Computed values

Compound; Symmetry; Case; Method; Remark; Result; experimental value
B1 lithium bromide; -; -; DFT-PBE; -; "G_Hill 16.23 GPa; Young's modulus (Voigt–Reuss–Hill average) 40.27 GPa; C11 42.63 GPa; C12 17.43 GPa; C44 19.24 GPa"; shear modulus = 15.02 GPa (NaCl structure, polycrystal, 298 K, Voigt-Reuss-Hill average of single-crystal constants, from single-crystal elastic constants), Young's modulus = 37.67 GPa (NaCl structure, polycrystal, 298 K, Voigt-Reuss-Hill average of single-crystal constants, from single-crystal elastic constants), C11 = 39.4 GPa (300 K), C12 = 18.8 GPa (rock salt, single crystal), C44 = 19.3 GPa (295 K)
indium phosphide (InP); -; -1.5% (001) biaxial strain; HSE06@PBE; -; calculated energy band gap 1.36 eV; unstrained InP (F-43m): band gap = 1.34 eV (298 K)
trigonal CaMg2As2 (calcium magnesium arsenide); P-3m1, no. 164; -; DFT-PBEsol; -; "ρ_calc 3.452 g/cc; average nearest-neighbour interatomic distance 2.722 Å; a-axis lattice constant 4.338 Å; unit-cell edge length c 7.041 Å; mean bond length between the Mg site and its 4 nearest neighbours 2.663 Å"; density = 3.4 g/cm³ (Al2CaSi2 type, X-ray density), a = 4.34, c = 7.13 Å (diffraction)
TiSiC2; R3m; -1% biaxial strain in the (0001) plane; DFT-PBEsol; -; volume 11.5 Å³ per atom; -
xenotime yttrium phosphate; -; -; DFT-PBE; -; calculated energy band gap 5.90 eV; band gap = 8.1 eV
LiF; Fm-3m; +0.5% uniaxial strain along [001]; DFT-PBE; -; "E(ε) − E(0) 0.059 meV per atom; uniaxial stress σ (positive in tension) 0.450 GPa"; -
Li; Im-3m; -; DFT (LDA); -; volume 19.0 Å³ per atom; volume = 21.63 Å³/atom (293 K, diffraction)
cubic Na3SbSe4; I-43m; -; rSCAN; -; volume 26.2 Å³ per atom; volume = 26.38 Å³/atom (diffraction)
silver (Ag); -; under 3 GPa; DFT-PBE; doubtful; density of electronic states g(E) within roughly 0.2 eV on either side of the Fermi level 0.258 states/eV per atom; -
tetragonal Nb-Co-Cu compound NbCo2Cu; P4/mmm, no. 123; -; DFT-PBEsol; -; "ρ_calc 9.329 g/cc; average nearest-neighbour interatomic distance 2.510 Å; a-axis lattice constant 3.030 Å; unit-cell edge length c 5.318 Å; mean bond length between the Cu site and its 8 nearest neighbours 2.498 Å"; -
orthorhombic boron nitride (BN); Fmm2, no. 42; -; DFT-r2SCAN; -; CBM effective mass 0.47 m0; -
In3BP4; P-43m; -; DFT-PBEsol; -; incompressibility 82 GPa; -
trigonal CaMg2Sb2 (calcium magnesium antimonide); P-3m1, no. 164; -; DFT-PBEsol; -; "lowest zone-center optical phonon frequency (negative if imaginary) 77.63 cm⁻¹; isotropic average of the lattice thermal conductivity tensor at 300 K 4.925 W/mK; in-plane (⊥ c) lattice thermal conductivity at 300 K 4.930 W/mK; κ_L,c(300 K) 4.914 W/mK; orientation-averaged phonon thermal conductivity at 300 K for isotopically pure material 4.979 W/mK"; thermal conductivity = 4.55 W/(m K) (polycrystal, 295 K, laser flash)
B2NP; P3m1; +1.5% biaxial strain in the (0001) plane; PET-OMat-S (machine-learned potential); -; "E(ε) − E(0) 6.058 meV per atom; average in-plane stress (tensile positive) 7.053 GPa"; -
rock-salt strontium sulfide; Fm-3m, no. 225; under 4 GPa; GW (G0W0 from PBE); -; calculated minimum direct band gap 4.193 eV; SrS (NaCl type, Fm-3m) at ambient pressure: smallest direct gap = 4.83 eV (single crystal, 2 K, direct gap at X point)
cadmium telluride (CdTe); -; -; DFT-PBEsol; -; CBM effective mass 0.05 m0; electron mass = 0.11 m_e (298 K)
β-magnesium silicide; -; +1% (110) biaxial strain; DFT (LDA); -; volume 20.7 Å³ per atom; unstrained Mg2Si (Fm-3m): volume = 21.34 Å³/atom (diffraction)
NiAs-type PtSn; -; -3.6% (0001) biaxial strain; DFT-r2SCAN; -; "density of electronic states g(E) within roughly 0.2 eV on either side of the Fermi level 0.397 states/eV per atom; mean Fermi speed 8.665 10⁵ m/s; ħω_p (directional average) 7.331 eV; basal-plane Drude plasma energy ħω_p 7.856 eV; c-axis Drude plasma frequency 6.149 eV; product of resistivity and electron mean free path, averaged over directions 10.26 10⁻¹⁶ Ω m²"; -
trigonal Ag-Sn compound Ag3Sn; P-3m1, no. 164; -; DFT (LDA); -; "density of electronic states g(E) within roughly 0.2 eV on either side of the Fermi level 0.286 states/eV per atom; mean Fermi speed 11.37 10⁵ m/s"; -
cubic Zr-Co-Bi compound ZrCoBi; F-43m, no. 216; -; DFT-r2SCAN; -; calculated minimum direct band gap 1.871 eV; -
trigonal silicon carbide (SiC); P3m1, no. 156; -; GFN1-xTB (tight binding); -; calculated energy band gap 1.18 eV; SiC (phase not stated): band gap = 3.26 eV
tetragonal diplatinum silicide (Pt2Si); I4/mmm, no. 139; ε_biax = +3% in the (001) plane, all other strains zero; PW91; -; "density of electronic states g(E) within roughly 0.2 eV on either side of the Fermi level 0.355 states/eV per atom; mean Fermi speed 7.805 10⁵ m/s"; -
altaite (lead telluride); -; -; DFT-PBEsol; -; volume 33.2 Å³ per atom; volume = 33.90 Å³/atom (diffraction)
Al3P2As; P3m1; -; DFT-r2SCAN; -; directionally averaged hole effective mass (harmonic mean) 0.334 m0; -
antifluorite sodium sulfide; -; -1% (001) biaxial strain; r²SCAN+D4; -; calculated minimum direct band gap 3.213 eV; -
B1 calcium sulfide; -; +0.8% (001) biaxial strain; MACE-MPA-0 (machine-learned potential); -; volume 23.7 Å³ per atom; unstrained CaS (Fm-3m): volume = 23.03 Å³/atom (diffraction)
Ga2Cu; P-3m1; -; DFT-PBEsol; -; Debye temperature from elastic wave velocities 285.8 K; -
cubic Ta-W-Mo-Al compound TaWMoAl; F-43m, no. 216; -; DFT (LDA); -; volume 15.5 Å³ per atom; -
tetragonal Ti-Mo compound TiMo3; P4/mmm, no. 123; -; PET-OMat-S (machine-learned potential); -; incompressibility 210 GPa; -
tetragonal Zn2SSe; P-4m2, no. 115; +3% (001) biaxial strain; PBEsol on HSE06 bands + spin-orbit coupling; -; "isotropically averaged electron mobility μ_e at 300 K 520.2 cm²/(V s); mean electron mobility in the plane of strain at 300 K 520.2 cm²/(V s); μ_e at 300 K (⊥ strained plane) 520.3 cm²/(V s); p-type carrier mobility at 300 K (orientational average) 75.21 cm²/(V s); average μ_h in the strain plane at 300 K 64.42 cm²/(V s); 300 K hole mobility in the direction normal to the strained plane 96.77 cm²/(V s)"; -
trigonal GaAlAs2 (gallium aluminum arsenide); P3m1, no. 156; +2.4% axial strain in the [0001] direction; revTPSS; -; calculated energy band gap 0.85 eV; -
cubic Rb4ICl3; Pm-3m, no. 221; -; DFT-PBEsol; -; CBM effective mass 0.40 m0; -